Simulation summary

formula	space group	system	method	remark	cell volume per atom [Å³/atom]	expt.
GaAl3O6	R32	ordered R32 structure with 46% unlike-atom pairs	DFT (PBE)	-	9	-
chromous chloride (CrCl2)	Pnn2	-	DFT-LDA	-	19	CrCl2 (Pnnm): volume = 22.88 Å³/atom (diffraction)
wurtzite aluminium nitride	P6_3mc	-	PBE+D3(BJ)	-	10	volume = 10.43 Å³/atom (diffraction)
fluorite-type cobalt disilicide	Fm-3m	(001) in-plane biaxial strain of -1%	PET-OMat-S (machine-learned potential)	-	13	unstrained CoSi2 (Fm-3m): volume = 12.87 Å³/atom (diffraction)
AlI3O9	P6_3	-	MACE-MPA-0 (machine-learned potential)	-	15	-
Nb5TaC6	Pmm2	-	DFT (PBEsol)	-	11	-
B1 hafnium monocarbide	-	(110) in-plane biaxial strain of +0.5%	DFT (PBEsol)	-	12	-
Al3Zr2C4	P6_3/mmc	+2% uniaxial strain parallel to [11-20]	MACE-MPA-0 (machine-learned potential)	-	12	-
WTiO4	Cmmm	-	CHGNet 0.3.0 (machine-learned potential)	doubtful: it relaxed to a cell whose proportions differ from the given one's by over 8%	12	-
V3WSeTe7	Pm	-	optB88-vdW	-	26	-
In4PAs2Sb	Pm	(001) in-plane biaxial strain of +0.75%	DFT (PBEsol)	-	29	-
Hg2STe	P3m1	-	Stillinger-Weber (force field)	-	29	-
GeBi2Sb2Te7	P3m1	-	rev-vdW-DF2	-	32	-
Ni2RbO3	P-1	-	PBE+U	-	17	-
MnCoLi6N4	I222	(001) in-plane biaxial strain of -0.75%	DFT (PBEsol)	doubtful	8	-
AlGa2InP4	Pm	-	PET-OMAD-S (machine-learned potential)	-	21	-
PbSnSeTe	P4/nmm	-	rev-vdW-DF2	-	31	-
Al8GaInAs10	Cm	(100) in-plane biaxial strain of -1%	PET-OMat-S (machine-learned potential)	-	24	-
Ti2CaBaO6	P4/mmm	-0.5% uniaxial strain parallel to [110]	PET-OMAD-S (machine-learned potential)	-	12	-
Pb2ZrTiO6	I4/m	-	r2SCAN meta-GGA	-	13	-
FeZnLi2F7	Ima2	-	PBE+U	-	13	-
In2Tl	P6/mmm	-	DFT (PBEsol)	-	27	-
TiZrN2O	Cm	-1.6% uniaxial strain parallel to [100]	DFT (PBEsol)	-	11	-
Gd3YO6	R-3	-	PBE+U	-	16	-